At the MACE-MPA-0 (machine-learned potential) level, CaIn₂Ni [Cmcm] shows a V/N of 21.9 Å3/atom.

According to HISS, C₃NbTiW [P3m1] has a V/N of 10.3 Å3/atom.

At the HSE06 level, GaIn₂Zr₃ [P4/mmm] shows a V/N of 20.8 Å3/atom.

At the HSE06 level, CuAl4GaO8 [R3m] shows a V/N of 9.4 Å3/atom.

According to TM, MgNOSc [P4/mmm] (at 3 gigapascals) has a V/N of 10.5 Å3/atom.

At the PET-OMAD-S (machine-learned potential) level, rock-salt SSr shows a V/N of 26.6 Å3/atom. Experiment gives it a volume of 27.14 Å³/atom (diffraction).

According to PET-OMat-S (machine-learned potential), Pb3SnSeTe3 [P4/mmm] (+3% biaxial strain in the (001) plane) has a V/N of 35.3 Å3/atom.

According to BEEF-vdW, Hg₃Mg₃S₄Se₂ [P4mm] has a V/N of 21.5 Å3/atom.

At the r2SCAN level, chalcopyrite BCuSe₂ (uniaxial strain ∥ [001]: -4.5%) shows a V/N of 16.7 Å3/atom.

At the PBEsol level, Na2CdI4 [Cmmm] shows a V/N of 36.0 Å3/atom.

According to OFR2, PdCuAsO [P4/nmm] has a V/N of 16.3 Å3/atom.

According to LDA, AgF₆InRb₂ [Fm-3m] has a V/N of 16.5 Å3/atom.

According to PBEsol, Ag₂Mg₃Zn [P4/mmm] has a V/N of 17.5 Å3/atom.

According to r2SCAN, C₅HfSi₄ [P3m1] has a V/N of 11.4 Å3/atom.

According to rVV10, SrCdAsI [R-3m] (+1% biaxial strain in the (0001) plane) has a V/N of 33.5 Å3/atom.

At the SevenNet-0 (machine-learned potential) level, AlGaMgS₂Te₂ [P1] shows a V/N of 27.5 Å3/atom.